formula & space group & system & observed & method & remark & result \\
\hline
P$_3$N$_5$ & P2$_1$/c & - & P3N5 (phase not stated): formation enthalpy = -71.4 kcal/mol (298 K) & DFT-PBEsol & - & enthalpy of formation -0.38 eV per atom \\
PbScO(BO3) & Pnma & - & - & r2SCAN+U+rVV10 & - & bulk modulus B$_0$ 79 GPa \\
Co$_7$Ge & Im$\bar{3}$m & - & - & DFT-r2SCAN & - & modulus of elasticity in shear 91 GPa \\
SrTi$_2$H$_6$ & I4$_1$md & - & - & DFT-r2SCAN & - & ρ 3.66 g/cm³; E$_{hull}$ (compound itself excluded from the hull) 73 meV/atom; cohesive energy 3.31 eV per atom \\
Ba$_4$Be$_4$Si$_{19}$ & I$\bar{4}$3m & - & - & DFT-r2SCAN & - & enthalpy of formation -0.19 eV per atom \\
Fe$_2$TiGa & I4/mmm & - & - & DFT-r2SCAN & - & net magnetic moment μ 0.93 μB per atom \\
Al$_3$RhO$_6$ & P2$_1$/c & - & - & r2SCAN+rVV10 & - & V/N 9.9 Å^3/atom \\
AuGeNbO$_5$ & P3 & - & - & DFT-r2SCAN & - & ρ 7.70 g/cm³; E$_{hull}$ (compound itself excluded from the hull) 180 meV/atom; cohesive energy 5.27 eV per atom \\
CrSi$_4$O$_{11}$ & P2$_1$ & - & - & r2SCAN+U+rVV10 & - & ρ 2.17 g/cm³ \\
In2SiF6 & Fm-3m & - & - & r2SCAN+rVV10 & - & bulk modulus B$_0$ 28 GPa \\
CuAg$_2$P & P$\bar{1}$ & - & - & r2SCAN+rVV10 & - & ρ 8.13 g/cm³; E$_{hull}$ (compound itself excluded from the hull) 69 meV/atom; cohesive energy 3.51 eV per atom; DOS at E$_F$ 0.26 per eV per atom \\
Sn$_2$VO$_4$F & Pbca & - & - & r2SCAN+rVV10 & - & calculated band-gap energy 0.80 eV \\
K$_3$Ni$_4$Ta$_3$O$_{17}$ & P3m1 & - & - & DFT-r2SCAN & - & V/N 10.9 Å^3/atom \\
NiTeO$_4$ & P$\bar{4}$2$_1$m & - & - & r2SCAN+U & - & ρ 6.33 g/cm³ \\
In$_2$Sn$_2$O$_5$ & C2/c & - & - & r2SCAN+rVV10 & - & enthalpy of formation -1.65 eV per atom \\
HoCdMnScO$_6$ & P2$_1$/c & - & - & r2SCAN+U & 4f moments left out & maximum local moment m$_{max}$ 2.60 μ_B; saturation magnetisation μ_0M_s 0.00 T; FM stabilisation energy against the most favourable competing order -3 meV per magnetic atom \\
Nb$_6$BiSb & Pm$\bar{3}$ & (210)-oriented surface & - & DFT-r2SCAN & - & specific surface energy 2.04 J/m² \\
S & P3$_1$21 & no spin & S (Fddd): volume = 25.76 Å³/atom (298 K, diffraction) & r2SCAN+rVV10 & - & V/N 24.8 Å^3/atom \\
ZrNbSi$_2$ & Pmn2$_1$ & - & - & DFT-r2SCAN & - & net magnetic moment μ 0.00 μB per atom \\
Zn2SnSb2 & Cmcm & start: HSE06 & - & G0W0@HSE06 with spin-orbit coupling & - & G₀W₀ margin of the topological class 0.27 eV; E$_{inv}$ (G0W0, negative for inverted bands) 0.27 eV; persistent inversion energy in the single-shot GW approximation 0.27 eV \\
Cu$_2$O(SeO$_4$) & C2/c & - & - & DFT-r2SCAN & - & calculated E$_g$ (direct) 1.11 eV \\
CaCO3·5H2O & Cc & - & - & r2SCAN+rVV10 & - & ρ 1.78 g/cm³; E$_{hull}$ (compound itself excluded from the hull) 29 meV/atom; cohesive energy 4.20 eV per atom \\
CaGa$_2$WTe$_6$ & P$\bar{1}$ & - & - & DFT-r2SCAN & - & V/N 33.0 Å^3/atom \\
Fe$_3$InO$_6$ & Cm & - & - & r2SCAN+U & - & net magnetic moment μ 0.00 μB per atom \\